First-principles data

DFT-LDA gives CoCu (P-6m2) a net spin moment of 0.78 Bohr magnetons per atom.
r²SCAN gives 1T-FeCl2 (P-3m1, #164) a net spin moment of 1.33 Bohr magnetons per atom. As measured, FeCl2 (R-3m) has a saturation moment per atom of 1.467 μB (single crystal, in a saturating field, 4.2 K, saturation magnetisation above the metamagnetic transition).
AM05+U gives NbFeBa2O6 (P4/mmm, #123) (+3.6% uniaxial strain along [001]) (remark: not the ground state) a net spin moment of 0.50 Bohr magnetons per atom.
DFT-LDA predicts that Co2PtPd (Pmmm) (spins ferromagnetic) has a net spin moment of 1.10 Bohr magnetons per atom.
GGA-PBE predicts that NiPtCoMn (Pmm2, #25) (+1% biaxial strain in the (100) plane) has a net spin moment of 1.54 Bohr magnetons per atom.
r²SCAN gives Zn3CoRbF9 (P1, #1) a net spin moment of 0.21 Bohr magnetons per atom.
GGA-PBE gives Ni2Pd7La2Sb3 (Cmcm, #63) a net spin moment of 0.00 Bohr magnetons per atom.
GGA-PBE predicts that Zn5CoO6 (P3m1, #156) (+1% biaxial strain in the (0001) plane) has a net spin moment of 0.25 Bohr magnetons per atom.
GGA-PBE predicts that ZrNiK2O4 (F-43m, #216) has a net spin moment of 0.26 Bohr magnetons per atom.
AM05 gives Sn2Fe3Mo3 (Amm2, #38) (+2.4% uniaxial strain along [001]) a net spin moment of 0.87 Bohr magnetons per atom.
r²SCAN gives CrAl2N3 (Pmmn) (on the lattice of TiAl2N3) a net spin moment of 0.50 Bohr magnetons per atom.
vdW-DF-C09 gives KBiRu2O6 (Imm2) (-3% uniaxial strain along [001]) a net spin moment of 0.32 Bohr magnetons per atom.
GGA-PBEsol predicts that Cu3Ti4YO12 (Im-3, #204) (+1.6% uniaxial strain along [111]) has a net spin moment of 0.10 Bohr magnetons per atom.
GGA-PBEsol predicts that a sheet of VSeTe (on the lattice of MoSeTe) (remark: doubtful: the smearing may have much effect on the result) has a net spin moment of 0.28 Bohr magnetons per atom.
GGA-PBEsol gives VTi2HfS8 (P2/m, #10) a net spin moment of 0.07 Bohr magnetons per atom.
r²SCAN predicts that Mn6Sr4O18I (I23, #197) has a net spin moment of 0.45 Bohr magnetons per atom.
rSCAN predicts that half-Heusler MnIrSb (+2.25% biaxial strain in the (111) plane) has a net spin moment of 1.12 Bohr magnetons per atom. Experimentally, unstrained MnIrSb (C1_b half-Heusler, F-43m) has a saturation moment per atom of 1.27 μB.
GGA-PBEsol predicts that Ba3IrMn2O9 (R3m) (-4.5% biaxial strain in the (0001) plane, other dimensions held) has a net spin moment of 0.06 Bohr magnetons per atom.
GGA-PBE gives fluorite-type CrO2 (Fm-3m, #225) a net spin moment of 0.67 Bohr magnetons per atom. Experimentally, CrO2 (P42/mnm) has a saturation moment per atom of 0.677 μB (0 K).
GGA-PBEsol predicts that VTiNb2O8 (Pmmm, #47) (+1.5% biaxial strain in the (001) plane) has a net spin moment of 0.17 Bohr magnetons per atom.
WC predicts that Heusler SnMnNi2 has a net spin moment of 0.98 Bohr magnetons per atom. In experiments on SnMnNi2 (Fm-3m), the saturation moment per atom is 1.002 μB (low-temperature magnetization).
r²SCAN predicts that MnRbF5 (Pmc2_1, #26) has a net spin moment of 0.43 Bohr magnetons per atom.
HSE gives R-phase FeBiO3 (+3% biaxial strain in the (0001) plane) a net spin moment of 0.00 Bohr magnetons per atom. As measured, FeBiO3 (perovskite) has a saturation moment per atom of 0.01 μB (in a saturating field, 5 K, weak ferromagnetism of canted antiferromagnet, epitaxial film, SQUID magnetometry).
HSE predicts that CuCrS2 (R3m) (+3% biaxial strain in the (0001) plane, other dimensions held) has a net spin moment of 0.75 Bohr magnetons per atom.
LDA+U predicts that NiMgKO6I (P312, #149) (+3.6% biaxial strain in the (0001) plane) has a net spin moment of 0.20 Bohr magnetons per atom.
r²SCAN gives AgCo (Cmmm, #65) a net spin moment of 0.96 Bohr magnetons per atom.
GGA-PBE gives SrNi9As2P3 (P63/mmc) a net spin moment of 0.00 Bohr magnetons per atom.
GGA-PBEsol predicts that Ni3Co4Mn (P-4m2, #115) (+3% biaxial strain in the (100) plane, other dimensions held) has a net spin moment of 1.46 Bohr magnetons per atom.
GGA-PBE predicts that Ga4Cr (Immm, #71) (remark: not the ground state) has a net spin moment of 0.37 Bohr magnetons per atom.
DFT-LDA gives L12 Fe3Pd a net spin moment of 1.97 Bohr magnetons per atom.
PW91 predicts that Pd3Co3FeMn (Pmmm, #47) (+3% shear strain between [100] and [001]) has a net spin moment of 1.41 Bohr magnetons per atom.
GGA-PBEsol gives ReMgSrBaO6 (F-43m, #216) a net spin moment of 0.09 Bohr magnetons per atom.